{"formula": "Eu2AgCuAs2", "sg": "P-6m2", "xc": "MACE-MPA-0 (machine-learned potential)", "atomic volume [Å³ per atom]": 23}
{"formula": "AuInAl", "sg": "F-43m, cubic", "xc": "DFT-PBE", "atomic volume [Å³ per atom]": 22}
{"formula": "SrPbTi2O6", "sg": "P4/mmm", "xc": "vdW-DF-cx", "atomic volume [Å³ per atom]": 12}
{"formula": "half-Heusler NiZnSb", "xc": "DFT-PBEsol", "atomic volume [Å³ per atom]": 17}
{"formula": "Cd2AsBr", "sg": "P-6m2, hexagonal", "xc": "PET-OMat-S (machine-learned potential)", "atomic volume [Å³ per atom]": 26}
{"formula": "silicon(IV) oxide (SiO2)", "sg": "Cmce, orthorhombic", "case": "[010] axis strained uniaxially by +1.5%", "xc": "BKS (force field)", "atomic volume [Å³ per atom]": 17, "lab value": "unstrained SiO2 (P3221): volume = 12.58 Å³/atom (298 K, diffraction)"}
{"formula": "Zr2NiCo3", "sg": "R-3m, rhombohedral", "xc": "DFT-PBE", "atomic volume [Å³ per atom]": 14}
{"formula": "In2PSb", "sg": "R3m, rhombohedral", "case": "under 3 GPa pressure", "xc": "DFT-PBE", "atomic volume [Å³ per atom]": 30}
{"formula": "CrTi2HfN4", "sg": "Pmmm, orthorhombic", "case": "biaxially strained by -2% in the (001) plane", "xc": "MACE-MPA-0 (machine-learned potential)", "atomic volume [Å³ per atom]": 10}
{"formula": "Sr2PbTi3O9", "sg": "P4/mmm", "xc": "DFT-PBE", "atomic volume [Å³ per atom]": 12}
{"formula": "α′-Ag3In", "sg": "Pm-3m, cubic", "xc": "DFT-PBE", "atomic volume [Å³ per atom]": 19, "lab value": "volume = 17.79 Å³/atom (diffraction)"}
{"formula": "EuRh3Ge7", "sg": "R-3c, rhombohedral", "xc": "PBE+U", "atomic volume [Å³ per atom]": 18}